crystal & symmetry & case & functional & result & observed \\
\hline
zinc-blende BeS & F-43m & at 3 GPa & r2SCAN+D3(BJ) & CBM effective mass 0.36 m_0 & - \\
BN & F-43m & -1% biaxial strain in the (110) plane & WC & direction-averaged hole mass m_h (harmonic mean) 0.524 m_0; strain energy 4.039 meV atom⁻¹; half-trace of the in-plane stress tensor (compression negative) -10.69 GPa & - \\
VTaB2 & P-6m2 & - & DFT (PBEsol) & N(E) within ~0.2 eV of E_F 0.173 states/eV per atom; average electron speed at the Fermi level 4.107 10⁵ m/s; direction-averaged ω_p 2.561 eV; Drude plasma frequency for light polarized in the basal plane 2.058 eV; c-axis unscreened plasma energy 3.348 eV; product of resistivity and electron mean free path, averaged over directions 35.25 10⁻¹⁶ Ω m² & - \\
ZnCu & Pmma & - & r2SCAN meta-GGA & N(E) within ~0.2 eV of E_F 0.235 states/eV per atom; average electron speed at the Fermi level 12.47 10⁵ m/s; direction-averaged ω_p 9.632 eV; product of resistivity and electron mean free path, averaged over directions 7.179 10⁻¹⁶ Ω m² & - \\
SbBN2 & P-4m2 & - & SCAN & average volume per atom 10.4 Å³/atom & - \\
delta-Pd2Al3 & P-3m1 & - & DFT (PBE) & computed bandgap energy 0.00 eV & - \\
rhombohedral BAl3As4 & R3m & - & DFT-LDA & computed bandgap energy 0.44 eV & - \\
B2 ZrRu & - & - & DFT (PBE) & average volume per atom 17.4 Å³/atom & volume = 17.21 Å³/atom (diffraction) \\